r2SCAN0 run on RbCa23Zr3TaO32 in Cm finished: volume = 14.4 A^3/atom
DFT-r2SCAN run on BSb (boron antimonide) in P63mc finished: volume = 18.0 A^3/atom
DFT-r2SCAN run on KLaTiO4 in P4/nmm finished: volume = 14.2 A^3/atom; vs experiment: volume = 14.20 Å³/atom (298 K, diffraction)
DFT-r2SCAN run on TaPd2 in I4/mmm finished: volume = 15.8 A^3/atom; vs experiment: TaPd2 (Immm): volume = 15.36 Å³/atom (diffraction)